Calculated properties

Compound	Space group	Method	Remark	Result	lab value
MnFe3Pd4	P4mm	r²SCAN	the magnetic order is undecided	largest atomic moment 3.76 μB; magnetisation 0.00 T; size of the spin polarisation at Fermi level 0.00 %; lead of parallel spins over the best other order -3 meV per magnetic atom	-
MnRh2Ga2Al2	R-3m	r²SCAN	-	largest atomic moment 3.51 μB; lead of parallel spins over the best other order -14 meV per magnetic atom	-
AgCu₆O₈	Pmn2₁	r²SCAN	the magnetic order is undecided	largest atomic moment 0.54 μB; magnetisation 0.00 T; size of the spin polarisation at Fermi level 0.00 %	-
NbMo₃Co₄Si₄	C2	r²SCAN	-	largest atomic moment 0.90 μB; magnetisation 0.29 T; size of the spin polarisation at Fermi level 13 %; lead of parallel spins over the best other order 20 meV per magnetic atom	-
CsBa₆TiRu₄O₁₈	P3̄m1	r2SCAN+rVV10	the magnetic order is undecided	largest atomic moment 1.29 μB; magnetisation 0.02 T; size of the spin polarisation at Fermi level 100 %; lead of parallel spins over the best other order -35 meV per magnetic atom	-
Ca₈PbCu₇F₃₂	Cmmm	GGA-PBEsol	-	largest atomic moment 0.70 μB; magnetisation 0.00 T; lead of parallel spins over the best other order -3 meV per magnetic atom	-
Sr₂NiF₆	P2₁/c	r2SCAN+U+rVV10	the magnetic order is undecided	largest atomic moment 1.75 μB; magnetisation 0.20 T; lead of parallel spins over the best other order 0.0 meV per magnetic atom	-
NiVO₄	C2/c	r2SCAN+U	the magnetic order is undecided	largest atomic moment 1.07 μB; magnetisation 0.17 T; lead of parallel spins over the best other order 1 meV per magnetic atom	-
Bi₁₄SnTcAs₈S₁₂	P3m1	r2SCAN+rVV10	-	largest atomic moment 1.93 μB; magnetisation 0.00 T; lead of parallel spins over the best other order -15 meV per magnetic atom	-
Rb2GdScO4	Pbcn	r2SCAN+rVV10	-	largest atomic moment 6.85 μB; magnetisation 0.00 T; lead of parallel spins over the best other order -2 meV per magnetic atom	-
Cu₂ReCl₆	C2/c	r²SCAN	-	largest atomic moment 1.71 μB; magnetisation 0.00 T; lead of parallel spins over the best other order -25 meV per magnetic atom	-
Mn₂Co₂Ni₂SnGe	P4̄m2	r²SCAN	-	largest atomic moment 3.60 μB; magnetisation 1.09 T	-
TlFe(CO₃)(SeO₃)	P31c	r2SCAN+U+rVV10	-	largest atomic moment 3.99 μB; magnetisation 0.00 T; lead of parallel spins over the best other order -22 meV per magnetic atom	-
ScFePt₂	I4/mmm	r²SCAN	-	largest atomic moment 3.14 μB; magnetisation 0.59 T; size of the spin polarisation at Fermi level 42 %; lead of parallel spins over the best other order 78 meV per magnetic atom	-
V₃(PO₄)₂	P4₃32	HSE	-	largest atomic moment 2.17 μB; magnetisation 0.00 T; lead of parallel spins over the best other order -212 meV per magnetic atom	-
CaTi₂O₄	Cmcm	HSE	-	largest atomic moment 0.63 μB; magnetisation 0.00 T; lead of parallel spins over the best other order -128 meV per magnetic atom	-
La15RuO16Se4S8	Pmm2	r²SCAN	-	largest atomic moment 1.60 μB; magnetisation 0.00 T; lead of parallel spins over the best other order -2 meV per magnetic atom	-
TmTiGe	P4/nmm	r²SCAN	4f moments left out	largest atomic moment 0.71 μB; magnetisation 0.10 T; size of the spin polarisation at Fermi level 34 %	-
Mn2CoGa	Imm2	r²SCAN	the magnetic order is undecided	largest atomic moment 3.53 μB; magnetisation 0.00 T; size of the spin polarisation at Fermi level 0.00 %; lead of parallel spins over the best other order -98 meV per magnetic atom	Mn2CoGa (F-43m): saturation moment per atom 0.5125 μB (polycrystal, 5 K, SQUID VSM magnetisation)
GdSc23PTe12S23	Pm	r2SCAN+rVV10	-	largest atomic moment 6.98 μB; magnetisation 0.00 T; lead of parallel spins over the best other order -3.5 meV per magnetic atom	-
ZrTe	R-3m	r²SCAN	-	largest atomic moment 0.33 μB; magnetisation 0.02 T; size of the spin polarisation at Fermi level 20 %; lead of parallel spins over the best other order 6 meV per magnetic atom	-
TiTa₃Al₈	P4/mmm	r²SCAN	the magnetic order is undecided	largest atomic moment 0.41 μB; magnetisation 0.02 T; size of the spin polarisation at Fermi level 6 %; lead of parallel spins over the best other order 0.0 meV per magnetic atom	-
MnV₂Se₃	P6₃/mmc	r²SCAN	-	largest atomic moment 4.33 μB; magnetisation 0.00 T; lead of parallel spins over the best other order -175 meV per magnetic atom	-
Gd₈Ti₇O₂₄	P1̄	r²SCAN	-	largest atomic moment 6.83 μB; magnetisation 1.30 T	-